First-principles data

Within r2SCAN, Y5Al3 (P63/mcm) is found to have a total magnetic moment per atom of 0.1 μ_B/atom.
VCr2Ir3 (Cmmm) was studied in r2SCAN, where its total magnetic moment per atom equals 0.0 μ_B/atom.
Within r2SCAN+rVV10, CsRb2Cu2Cl6 (C2/m) is found to have a total magnetic moment per atom of 0.1 μ_B/atom.
Cs2AgF4 (I4/mmm) was studied in r2SCAN, where its total magnetic moment per atom equals 0.1 μ_B/atom. When Cs2AgF4 (Cmce) is measured, the saturation moment per atom is 0.1286 μB (saturation magnetization).
Ba5SbP2 (I4/mcm) was studied in r2SCAN+rVV10, where its total magnetic moment per atom equals 0.1 μ_B/atom.
Within r2SCAN, Mn3GeN (Pm-3m) is found to have a total magnetic moment per atom of 0.7 μ_B/atom. Measurements on Mn3GeN (T4 tetragonal, I4/mcm) find a saturation moment per atom of 0.158 μB (approximate, extrapolated to 0 K and infinite field).
Within r2SCAN, YbAgGe (P-62m) is found to have a total magnetic moment per atom of 0.1 μ_B/atom.
Within r2SCAN, Ta3Co20B6 (Fm-3m) is found to have a total magnetic moment per atom of 0.8 μ_B/atom.